{"formula": "rhombohedral Au4CaMgSc2", "sg": "R-3m", "xc": "DFT-r2SCAN", "first-neighbor distance r(Mg–Au) [Å]": 2.75, "first-neighbor distance r(Sc–Au) [Å]": 2.87, "first-neighbor distance r(Ca–Au) [Å]": 3.04}
{"formula": "rhombohedral Ag6Al3Ca2", "sg": "R-3c", "xc": "DFT-r2SCAN", "absorptive part of the interband relative permittivity at 3 eV": 9.8, "absorptive part of the interband relative permittivity at 5 eV": 4.6}
{"formula": "monoclinic BrCl4In", "sg": "C2/c", "xc": "r2SCAN+rVV10", "E_above_hull [meV per atom]": 52, "cohesion energy [eV atom⁻¹]": 2.53, "theoretical density [g/cm3]": 2.90}
{"formula": "AgAu4Ga", "sg": "Imma", "xc": "DFT-r2SCAN", "σ_abs/V for a small spherical nanoparticle in water at λ = 400–700 nm [μm²/μm³]": 25, "σ_abs/V for a small spherical nanoparticle in water at λ = 700–1350 nm [μm²/μm³]": 1.8}
{"formula": "tetragonal Pr3Si2", "sg": "P4/mbm", "xc": "DFT-r2SCAN", "bulk modulus B0 [GPa]": 65}
{"formula": "monoclinic In2Sn3Sr", "sg": "C2/c", "xc": "DFT-r2SCAN", "ħω_p (intraband, unscreened) [eV]": 4.62, "minimum principal-axis bare plasma energy ħω_p,min [eV]": 3.94, "lowest bulk plasmon energy [eV]": 12.12, "negative of the ratio of the real to the imaginary part of the permittivity at 633 nm": 0.76, "solar absorptance of an opaque sample [%]": 24, "visible light transmittance of a 10 nm film [%]": 16}
{"formula": "tetragonal CoRhTi4", "sg": "P4/mmm", "xc": "DFT-r2SCAN", "principal EFG component Vzz at the Co site [×10²¹ V/m²]": -1.71, "EFG asymmetry parameter η at the Co site": 0.00, "magnitude of CQ(Co) [MHz]": 17.4, "highest Co NQR frequency [MHz]": 3.73, "principal EFG component Vzz at the Rh site [×10²¹ V/m²]": 0.46, "EFG asymmetry parameter η at the Rh site": 0.00}
{"formula": "Pd2Se3", "sg": "Pbcn", "xc": "DFT-HSE06", "calculated band gap [eV]": 0.00}
{"formula": "tetragonal Pt3RuY4", "sg": "P4/mmm", "xc": "DFT-r2SCAN", "absorptive part of the interband relative permittivity at 0.5 eV": 46, "absorptive part of the interband relative permittivity at 0.75 eV": 37, "absorptive part of the interband relative permittivity at 1 eV": 29, "absorptive part of the interband relative permittivity at 1.25 eV": 23, "absorptive part of the interband relative permittivity at 1.5 eV": 19, "absorptive part of the interband relative permittivity at 2 eV": 12}
{"formula": "tetragonal Br4Ga5La10", "sg": "I4/mcm", "xc": "r2SCAN+rVV10", "ħω_p (intraband, unscreened) [eV]": 1.24, "minimum principal-axis bare plasma energy ħω_p,min [eV]": 0.96, "lowest bulk plasmon energy [eV]": 11.03, "solar absorptance of an opaque sample [%]": 48, "visible light transmittance of a 10 nm film [%]": 27, "hyperbolic window width [eV]": 0.00}
{"formula": "monoclinic Cr2O9Sr3Ti", "sg": "C2", "xc": "r2SCAN+U", "effective mass of conduction electrons along a direction inclined 3° to the reciprocal lattice vector a* [m_e]": 8.7, "electron effective mass along the b axis [m_e]": 15, "electron effective mass me* at 3° from c [m_e]": 39}
{"formula": "PbCPH6Cl3", "sg": "Pm", "xc": "DFT-HSE06", "calculated lowest direct bandgap [eV]": 3.10, "calculated E_gap with SO coupling [eV]": 1.96, "calculated smallest direct gap including spin–orbit coupling (SOC) [eV]": 1.99}
{"formula": "tetragonal KNpO4Rb", "sg": "I4mm", "xc": "r2SCAN+U", "magnitude of CQ(K) [MHz]": 0.784, "highest K NQR frequency [MHz]": 0.392}
{"formula": "orthorhombic GaY2Zn5", "sg": "Cmcm", "xc": "DFT-r2SCAN", "elastic modulus c11 [GPa]": 155, "elastic modulus c12 [GPa]": 41.1, "elastic modulus c13 [GPa]": 54.9, "elastic modulus c22 [GPa]": 160, "elastic modulus c23 [GPa]": 47.1, "elastic modulus c33 [GPa]": 155}
{"formula": "tetragonal Mg4Zn", "sg": "I4/m", "xc": "DFT-r2SCAN", "DOS at the Fermi level [per eV per atom]": 0.36}
{"formula": "orthorhombic Mg2RhY", "sg": "Cmcm", "xc": "DFT-r2SCAN", "elastic modulus c11 [GPa]": 92.7, "elastic modulus c12 [GPa]": 61.1, "elastic modulus c13 [GPa]": 60.5, "elastic modulus c22 [GPa]": 106, "elastic modulus c23 [GPa]": 43.2, "elastic modulus c33 [GPa]": 88.7}
{"formula": "tetragonal Cu4MgSc5", "sg": "P4/mmm", "xc": "DFT-r2SCAN", "mean atomic volume [Å^3/atom]": 18.3}
{"formula": "cubic ScZn4Zr", "sg": "F-43m", "xc": "DFT-r2SCAN", "absorptive part of the interband relative permittivity at 3 eV": 9.2, "absorptive part of the interband relative permittivity at 5 eV": 9.6}
{"formula": "monoclinic Cl8CsOsRb2", "sg": "P2/m", "xc": "DFT-HSE06", "calculated band gap [eV]": 0.61}
{"formula": "orthorhombic BaGa2Si2", "sg": "Cmcm", "xc": "DFT-r2SCAN", "remark": "metallic, and in good metals electrons carry most of the heat", "B/G": 1.52, "P-wave velocity VP [km s⁻¹]": 4.79, "shear sound velocity [km s⁻¹]": 2.83, "mean acoustic wave velocity [km s⁻¹]": 3.14, "T_Debye [K]": 329, "theoretical minimum κL [W/m·K]": 0.72}
{"formula": "hexagonal AlGaO2Ti4", "sg": "P-6m2", "xc": "DFT-r2SCAN", "calculated band gap [eV]": 0.00}
{"formula": "Li4Ni3Mn3Te2O16", "sg": "Cm", "xc": "r2SCAN+U", "Ni spin moment magnitude (with SOC) [μ_B]": 1.66, "total spin magnetic moment with spin-orbit coupling [μB per formula unit]": 5.00}
{"formula": "Na2LaCeTi4O12", "sg": "C2", "xc": "r2SCAN+U", "principal EFG component Vzz at the Na site [×10²¹ V/m²]": 0.67, "EFG asymmetry parameter η at the Na site": 0.01, "magnitude of CQ(Na) [MHz]": 1.68, "highest Na NQR frequency [MHz]": 0.840, "principal EFG component Vzz at the La site [×10²¹ V/m²]": 8.09, "EFG asymmetry parameter η at the La site": 0.02}
{"formula": "LuFeO3", "sg": "P63cm", "xc": "r2SCAN+U shifted to the HSE06 gap", "n∞": 2.10, "electronic dielectric constant": 4.43, "real refractive index (589 nm)": 2.19, "long-wavelength birefringence": 0.090, "optical anisotropy Δn (589 nm)": 0.104, "Abbe number Vd": 15}
{"formula": "hexagonal Fe3MgMn3P4", "sg": "P-6m2", "xc": "DFT-r2SCAN", "shear modulus G [GPa]": 93.2, "Young's modulus [GPa]": 237, "ν": 0.27, "theoretical density [g/cm3]": 5.94, "B [GPa]": 172, "Ranganathan–Ostoja-Starzewski anisotropy index": 0.08}
{"formula": "rhombohedral silver antimony selenide (AgSbSe2)", "sg": "R-3m", "xc": "DFT-r2SCAN", "number of 4d electrons per silver atom in filled states": 9.9, "band center ε_4d − EF of occupied Ag states [eV]": -4.10, "number of 5s electrons per antimony atom in filled states": 1.9, "band center ε_5s − EF of occupied Sb states [eV]": -8.91, "number of 5p electrons per antimony atom in filled states": 2.4, "number of 4p electrons per selenium atom in filled states": 4.6}
{"formula": "Ti2Fe2Rh2InGa", "sg": "P-4m2", "xc": "DFT-r2SCAN", "σ_abs/V for a small spherical nanoparticle in water at λ = 400–700 nm [μm²/μm³]": 11, "σ_abs/V for a small spherical nanoparticle in water at λ = 700–1350 nm [μm²/μm³]": 4.8}
{"formula": "GeO2", "sg": "C2", "xc": "DFT-HSE06", "calculated lowest direct bandgap [eV]": 5.72, "calculated E_gap with SO coupling [eV]": 5.62, "lab value": "GeO2 (amorphous): optical gap = 5.63 eV; GeO2 (rutile, P42/mnm): band gap = 4.68 eV (10 K, optical absorption)"}
{"formula": "orthorhombic Ag2GeS4Sr", "sg": "I222", "xc": "r2SCAN shifted to the HSE06 gap", "n∞": 2.43, "electronic dielectric constant": 5.93, "real refractive index (589 nm)": 2.59, "long-wavelength birefringence": 0.170, "optical anisotropy Δn (589 nm)": 0.225, "direct absorption edge (α = 1 μm⁻¹) [eV]": 2.79}
{"formula": "tetragonal C5Ru6Th2", "sg": "P4/mbm", "xc": "DFT-r2SCAN", "number of 6d electrons per thorium atom in filled states": 2.4, "band center ε_6d − EF of occupied Th states [eV]": -3.27, "number of 5f electrons per thorium atom in filled states": 0.7, "band center ε_5f − EF of occupied Th states [eV]": -1.89, "number of 4d electrons per ruthenium atom in filled states": 7.0, "band center ε_4d − EF of occupied Ru states [eV]": -2.49}
{"formula": "Sn3Ge2Te6", "sg": "R-3m", "xc": "r2SCAN+rVV10", "number of 5s electrons per tellurium atom in filled states": 1.8, "band center ε_5s − EF of occupied Te states [eV]": -11.26, "number of 5p electrons per tellurium atom in filled states": 4.2, "band center ε_5p − EF of occupied Te states [eV]": -2.83}
{"formula": "monoclinic BiIn2SbTe4", "sg": "P2/m", "xc": "r2SCAN+rVV10", "band center ε_5s − EF of occupied Te states [eV]": -11.76, "number of 5p electrons per tellurium atom in filled states": 4.3, "band center ε_5p − EF of occupied Te states [eV]": -3.40}